## Pb₇S₃Se₄(110) surface (C2/m), 8.3-Å-thick slab
r2SCAN results
computed band gap E_g: 1.3 eV

## Ti2TaMn3 (P4/mmm)
N12 results
computed band gap E_g: 0.0 eV

## NbRu₂Fe(110) surface (P4/mmm), 4.4-Å-thick slab
mBEEF results
net magnetic moment μ: 0.9 μ_B/atom

## HfRhCuZn (F-43m), (110) surface, 8.7 Å film
PBEsol results
DOS within ~0.2 eV of E_F: 0.513 states/eV per atom

## La₄Sc, (110)-cut slab, slab thickness ca. 8 Å, Miller indices {100} in the underlying cubic lattice, Gd substitution at the outermost La positions
HSE06 results
computed band gap E_g: 0.0 eV

## SrMg₃La₂ (P4/mmm)
MACE-MPA-0 (machine-learned potential) results
lowest Γ-point phonon frequency excluding acoustic modes (imaginary reported as negative): 60.33 cm⁻¹

## epsilon-Fe₅Al₈, Ni at the Al position (11-fold site), 1/16 substitution
HSE06 results
remark: doubtful: it includes the strain energy of another functional's geometry
substitution energy: -1.2 eV

## chalcopyrite copper gallium selenide (I-42d), Ti at the Ga position, 1/8 substitution
r2SCAN results
net magnetic moment of the simulation cell (spin only): 1 μB
largest local spin magnetic moment μ_spin: 0.867 μB

## GaAl₄PAs₄(100) surface (Imm2), 6.0-Å-thick slab
HSE12s+SOC results
computed E_g^dir: 1.151 eV

## ZnMoO4 (C2/c), sheet, 1 layer
r²SCAN+rVV10 results
computed E_g^dir: 3.570 eV
lab value: ZnMoO4 (P2/c): optical gap = 3.17 eV (at an unstated temperature, by optical absorption, on a powder of microcrystals)

## monoclinic yttrium(III) oxide
OFR2 results
computed largest gap near E_F: 4.150 eV
computed HOMO-LUMO energy gap ΔE_HL: 4.150 eV
lab value: Y2O3 (Ia-3): band gap = 5.8 eV

## In₄GaNAs₄ (I-4)
PBEsol results
bulk modulus B: 69 GPa

## Cs₂Mg₂KTlTe₄ (Cm)
r²SCANh results
computed band gap E_g: 2.5 eV

## ThPt₂(001) surface (I4/mmm), 7.2-Å-thick slab
PET-MAD-S 1.6 (machine-learned potential) results
E_surf: 1.2 J/m^2

## Ta₂Al, (101)-cut slab, roughly 10 Å in thickness, outermost Al sites occupied by Ga
r2SCAN results
electron work function: 4.1 eV

## MgTaRuCo (F-43m), neutral Co antisite on the Mg site, 32-atom simulation cell
PBEsol results
average outward displacement of the defect's nearest neighbors: -0.021 Å
largest atomic shift in the host crystal: 0.036 Å

## InGa2AsSb2 (Cm), (010) surface, 8.6 Å film
r2SCAN results
mean NN distance: 2.550 Å
separation of the film's two opposite outermost atomic planes: 7.278 Å
minimum nearest-neighbour distance: 2.422 Å

## Ga7AlSe5S3 (P3m1)
r²SCAN0 results
computed largest gap near E_F: 2.816 eV
computed HOMO-LUMO energy gap ΔE_HL: 2.816 eV

## VSnSe₄, S at the Se position (next to 2 Sn and 1 V) in a sheet, 12.5% S-doped
mBEEF results
DOS within ~0.4 eV of E_F: 0.338 states/eV per atom
degree of spin polarisation around E_F: 60.28 %
net magnetic moment of the simulation cell (spin only): 2.162 μB
largest local spin magnetic moment μ_spin: 1.553 μB

## PdNi₇(11-20) surface (R-3m), 6.3-Å-thick slab
optPBE-vdW results
electron work function: 4.8 eV

## Hf₄TaNb₃N₈ (Pm), neutral Ta antisite on the Nb site (site 3 of 3), 32-atom simulation cell
HSE06 results
DOS within ~0.4 eV of E_F: 0.182 states/eV per atom

## La2Sb (Pnma)
r2SCAN results
formation energy from the elements: -1.0 eV per atom
lab value: La2Sb (I4/mmm): formation enthalpy = -293.8 kJ/mol (300 K, direct-reaction isoperibol calorimetry)

## Cd2AlGaBi2Te2 (Pm)
PBEsol results
mean atomic volume: 33 Å3/atom

## WRh₃ (I4/mmm)
MACE-MPA-0 (machine-learned potential) results
formation energy from the elements: -0.2 eV per atom

## Ba2Ag6As5 (I4/mmm), neutral As vacancy (site 1 of 3), 26-atom cell, from the pure elements
PET-MAD-S 1.6 (machine-learned potential) results
defect formation energy: 1.0 eV

## Ca₄Ag₂AuBi (R-3m)
r2SCAN results
bulk modulus B: 41 GPa

## Ga₃As₂Sb (P31m), Te at the As position (site 2 of 2), 1/12 substitution
SCAN+rVV10 results
remark: doubtful: it includes the strain energy of another functional's geometry
substitution energy: 0.7 eV

## NiZn₂Al₆(10-10) surface (P-62m), 6.0-Å-thick slab
r2SCAN results
DOS within ~0.2 eV of E_F: 0.355 states/eV per atom

## Mg5Au3 (I4/mcm)
r²SCAN+SOC results
DOS within ~0.4 eV of E_F: 0.258 states/eV per atom

## Hf₂Pt₂S₃Se₅, neutral vacancy on the Se sublattice (site 3 of 3) in a sheet, 36-atom simulation cell
PBEsol results
remark: doubtful
EA: 5.3 eV

## MnPd₂O₆ (P-31m), two-dimensional crystal, thickness 1 layer
HSE06 results
net magnetic moment μ: 0.3 μ_B/atom

## Hf3Zr2S9Se (P3m1), neutral Zr vacancy (site 2 of 2), 45-atom cell, from the pure elements
r²SCAN+D3(BJ) results
defect formation energy: 7.8 eV